Q: What does DFT-PBE give for scheelite-type SrMoO4?
A: The lattice constant a is 5.464 Å and the c is 12.190 Å.
Experimentally, SrMoO4 (I41/a) has a = 5.38, c = 11.97 Å (scheelite type).

Q: What does r²SCAN0 give for NdFeO3 (Pnma)?
A: The lattice constant a is 5.577 Å, the b-axis length is 7.738 Å and the c is 5.432 Å.
Experimentally, it has a = 5.579 Å (polycrystal, 295 K, powder XRD, on the paper's own axes).